DFT results

[PBEsol] HgMn3Se2Te2 in P3m1 (remark: not the ground state): D(E) averaged from about 0.2 eV below to about 0.2 eV above EF = 0.359 states/eV per atom, spin polarization around the Fermi energy = -69.57 %, maximum local spin moment = 4.395 μB
[MACE-MPA-0 (machine-learned potential)] L12 GaFe3: mean atomic volume = 12.3 A^3/atom; vs experiment: volume 12.45 Å³/atom (diffraction)
[PBEsol] WKCsO2F4 in Cm (remark: doubtful): electron effective mass = 6.23 m0
[PET-OMat-S+D3(BJ) (machine-learned potential)] Ag2HgGeTe4 in I-42m: formation enthalpy = -0.03 eV per atom
[PBEsol] InPS3 in Immm: compression modulus = 20 GPa
[r2SCAN+SOC] ZnZrTi2 in P4mm: D(E) averaged from about 0.2 eV below to about 0.2 eV above EF = 1.014 states/eV per atom, mean Fermi speed = 2.607 10⁵ m/s
[r2SCAN] Au6BSn2 in Fm-3m, on the lattice of Ni6BSn2 (remark: doubtful): D(E) averaged from about 0.2 eV below to about 0.2 eV above EF = 0.312 states/eV per atom
[PBEsol] BaSrF2 in R-3m: formation enthalpy = -2.89 eV per atom
[HSE06] Cu4Ca2SeS3 in Cm: average distance between S and its 4 nearest neighbours = 2.407 Å, average distance between Se and its 4 nearest neighbours = 2.505 Å
[HSE06] GaInB2As3Sb in Cm: mean atomic volume = 20.1 A^3/atom
[HSE06+D3(BJ)] TeSe2 in C2: calculated band-gap energy = 1.02 eV
[PBEsol] Sc2AlN3 in C2/m, +0.75% shear strain between [010] and [100]: wavenumber of the lowest-lying optical phonon at the Brillouin zone centre (negative if imaginary) = 159.5 cm-1
[HSE06] Ga2CaO4 in P2_1 (remark: without LO-TO splitting): highest phonon wavenumber at q = 0 (without LO–TO splitting) = 791 cm-1
[r2SCAN] InPt2Mg in I4/mmm, -3% biaxial strain in the (001) plane: D(E) averaged from about 0.2 eV below to about 0.2 eV above EF = 0.203 states/eV per atom, mean Fermi speed = 12.05 10⁵ m/s, E_strain = 22.86 meV per atom, average of the two in-plane principal stresses (tension taken as positive) = -7.950 GPa
[HSE06] Cs3BO3 in P63/m (remark: doubtful: it includes the strain energy of another functional's geometry): formation enthalpy = -1.93 eV per atom
[rSCAN] KAgPo in P4/nmm: formation enthalpy = -0.59 eV per atom
[TM] NiCuIn4 in P4/mmm, at 3 GPa: calculated band-gap energy = 0.00 eV
[r2SCAN] Ir5Cd in P4/mmm, on the lattice of Pt5Cd: avg. NN distance rNN = 2.723 Å, average of the 12 shortest interatomic distances from the Ir site = 2.795 Å
[LDA] Pt3ZrSc2 in Immm: calculated band-gap energy = 0.00 eV
[PET-OMAD-S (machine-learned potential)] ordered GaP0.5Sb0.5 in Cm (remark: without LO-TO splitting): highest phonon wavenumber at q = 0 (without LO–TO splitting) = 346 cm-1
[PET-OMat-S (machine-learned potential)] Ti8Si5C in I-4: formation enthalpy = -0.60 eV per atom
[PBEsol] Zn2HgCd5S8 in P3m1: mean atomic volume = 23.4 A^3/atom
[PBEsol] NiSr2BaS2O2 in P1: largest normal-mode wavenumber at the simulation cell's Brillouin-zone center = 592.6 cm-1, maximum local spin moment = 1.191 μB
[LDA] AuSrO2 in P4/mmm: mean atomic volume = 14.3 A^3/atom
[HSEsol] MnCo in Pmma, +0.5% biaxial strain in the (001) plane: wavenumber of the lowest-lying optical phonon at the Brillouin zone centre (negative if imaginary) = 166.1 cm-1
[GFN1-xTB (tight binding)] ordered InP0.75Sb0.25 in Amm2: mean atomic volume = 28.2 A^3/atom
[PBEsol] PbRhY in P4/nmm: mean atomic volume = 22.5 A^3/atom
[r2SCAN] WN in Pnma: density = 16.18 g/cm³, avg. NN distance rNN = 2.172 Å, a-axis length = 5.719 Å, b = 2.846 Å, c lattice constant = 4.991 Å, shortest interatomic distance involving W = 2.172 Å; vs experiment: WN (hexagonal, P-6m2): density 15.94 g/cm³
[LAK] tetragonal PdO in P42/mmc, +3% uniaxial strain along [001], other dimensions held: E_strain = 9.586 meV per atom, tension-positive uniaxial stress = 8.493 GPa
[WC] RbYSe2 in R-3m: formation enthalpy = -1.77 eV per atom
[HSE12s] NiRhMg4 in I422 (remark: without LO-TO splitting): highest phonon wavenumber at q = 0 (without LO–TO splitting) = 307 cm-1
[MACE-MPA-0 (machine-learned potential)] Au2Ta in I4/mmm: formation enthalpy = 0.01 eV per atom